DFT results

We ran GFN1-xTB (tight binding) on ruthenium and found that its volume is 14.1 Å³ per atom. As measured, it has a volume of 13.57 Å³/atom (diffraction).

We ran PBE+D3(BJ) on ordered Mg0.5Hg0.5I2 in P-4m2 and found that its elastic constant C13 is 9.81 GPa, its elastic constant C33 is 14.92 GPa, its elastic constant C44 is 6.56 GPa and its Poisson's ratio (Hill average) is 0.322.

We ran PBE on GeSiN2O in Cm (-1.6% biaxial strain in the (100) plane) and found that its volume is 12.9 Å³ per atom.

We ran rev-vdW-DF2 on GeSc4Te7 in P-3m1 and found that its hole mass (harmonic mean over directions) is 0.391 m_e.

We ran PBE on RuCoNi2Si8 in Cmmm (at 8 GPa) and found that its lattice constant a is 7.650 Å, its lattice constant b is 10.82 Å, its lattice constant c is 3.778 Å, its density is 5.334 g/cm³, its mean distance to the nearest neighbour is 2.304 Å and its shortest distance from Si to its first shell of neighbours is 2.288 Å.

When YGe2SbTe5 in P3m1 (in the ScGe2SbTe5 lattice) is calculated with rVV10, the bulk modulus is 48 GPa.

When half-Heusler yttrium platinum bismuthide ((111)-plane biaxial strain: -4.5%) is calculated with revPBE, the energy relative to the unstrained cell is 55.36 meV/atom and the mean in-plane stress, positive in tension is -7.726 GPa.

We ran PBEsol on silica in I4_1/amd ((100)-plane biaxial strain: +1.5%) and found that its lowest optical phonon at the zone centre (negative if imaginary) is 323.9 cm⁻¹ and its mean electronic relative permittivity is 3.279. In the lab, unstrained SiO2 (amorphous) shows an electronic permittivity of 2.15 (high-frequency dielectric constant).

We ran GW (G0W0@PBE) on GeH in P-3m1 (on the lattice of SiH) and found that its theoretical band gap is 2.53 eV.

When a two-dimensional structure of antimony is calculated with PBE+D3(BJ), the mean in-plane Young's modulus of the sheet is 38.80 N/m.

We ran PBE on zirconium silicate in Cmmm and found that its static dielectric constant is 33.5. When ZrSiO4 (tetragonal, I41/amd) is measured, the static permittivity is 12.

When zinc-blende SiGe in F-43m is calculated with r2SCAN, the shear modulus (Hill average) is 64.31 GPa, the Young's modulus (Hill average) is 154.0 GPa, the energy relative to the P3m1 structure is -14.50 meV/atom, the Poisson's ratio (Hill average) is 0.198 and the Vickers hardness (empirical estimate) is 9.710 GPa.

When TaIrO4 in Cmmm is calculated with CHGNet 0.3.0 (machine-learned potential), the volume is 11.6 Å³ per atom.

When cubic potassium niobate ((001)-plane biaxial strain: +2%) is calculated with HSE06@PBE, the theoretical band gap is 3.31 eV.

When Ti3HfCP3 in R3m is calculated with PBEsol+SOC, the theoretical band gap is 0.00 eV.

When ordered Si0.5Ge0.25Sn0.25 in P-4m2 is calculated with PET-MAD-S 1.6 (machine-learned potential), the volume is 24.3 Å³ per atom.